Computed values

[PET-OMAD-S+D3(BJ) (machine-learned potential)] rhombohedral In4AlP2Sb3 (R3m): heat of formation = -0.01 eV/atom
[PET-MAD-S 1.6 (machine-learned potential)] tetragonal Ir2Pd (I4/mmm), -3% uniaxial deformation along [001]: strain energy = 11.40 meV/atom, applied uniaxial stress (σ > 0 for tension) = -8.181 GPa
[GGA-PBE] C15 HfNi2 (Fd-3m): V/N = 13.9 Å3/atom [observed: volume 13.72 Å³/atom (diffraction)]
[vdW-DF-cx] tetragonal MgZnO2 (P4/mmm): computed VBM–CBM gap = 1.62 eV [observed: Mg0.5Zn0.5O (alloy): band gap 4.5 eV (film)]
[r²SCAN] orthorhombic Si3C2Ge (Imm2), biaxial ε∥ = -1.5%, (001) plane: DOS near EF (about ±0.2 eV) = 0.123 states/eV per atom
[rev-vdW-DF2] monoclinic Sn4S2SeTe (Pm), biaxial ε∥ = -1%, (001) plane: lattice parameter a = 4.522 Å, cell parameter along the b axis = 4.126 Å, lattice parameter c = 23.32 Å, theoretical density = 5.691 g/cm^3, mean nearest-neighbor separation = 2.728 Å, shortest Se–neighbor distance in the first coordination shell = 2.763 Å
[PBE+D3(BJ)] mitrofanovite Pt3Te4 (R-3m), +1.6% biaxial strain in the (0001) plane, other dimensions held: computed VBM–CBM gap = 0.00 eV [observed: unstrained Pt3Te4 (trigonal layered mitrofanovite, R-3m): band gap 0 eV (metallic, no gap)]
[PET-OMat-S+D3(BJ) (machine-learned potential)] trigonal Hf3S5Se (P3m1): shear modulus (VRH average) = 28.91 GPa, Hill Young's modulus EH = 70.52 GPa, elastic tensor component C11 = 136.0 GPa, elastic tensor component C12 = 29.31 GPa, elastic tensor component C13 = 11.18 GPa, elastic tensor component C33 = 50.43 GPa